Compound & Symmetry & Case & Method & Result & experiment \\
\hline
MgZn$_{3}$S$_{2}$Se$_{2}$ & P3m1, No. 156 & - & DFT (PBE) & calculated band gap 1.45 eV & - \\
FeO & I$\bar{4}$m2, No. 119 & pressurized to 3 GPa & revPBE & net magnetic moment μ 0.00 μB/atom & - \\
In$_{3}$V$_{3}$N$_{8}$ & Pm, No. 6 & +2.4% equibiaxial strain in (001) & PET-OMAD-S (machine-learned potential) & strain energy 6.818 meV per atom; mean in-plane normal stress in the tension-positive convention 3.131 GPa & - \\
ZrSi$_{2}$O$_{6}$ & C222, No. 21 & - & DFT (PBEsol) & V/N 17.2 Å³/atom & - \\
Zr2Ti3N5 & C2/m & -1.2% uniaxial strain along [001] & DFT (PBE) & maximum distance from Zr to its first-shell neighbors 2.291 Å; ⟨ε$_{⊥}$⟩ 0.337 % & - \\
monoclinic ZrO2 & P21/c & - & PET-OMat-S (machine-learned potential) & V/N 12.0 Å³/atom & volume = 11.88 Å³/atom (diffraction) \\
Si$_{3}$C$_{5}$ & P$\bar{4}$3m, No. 215 & -1.5% equibiaxial strain in (001) & DFT (PBE) & strain energy 6.937 meV per atom; mean in-plane normal stress in the tension-positive convention -8.075 GPa & - \\
Sr$_{2}$MnTeO$_{6}$ & C2/m, No. 12 & - & PET-OMat-S (machine-learned potential) & G$_{Hill}$ 47.23 GPa; E$_{VRH}$ 125.1 GPa; polycrystalline Poisson's ratio ν (Hill average) 0.324; isotropic aggregate V$_{P}$ 5.710 km/s; transverse sound velocity v$_{t}$ of the polycrystalline aggregate 2.912 km/s; Debye temperature from elastic wave velocities 407.7 K & - \\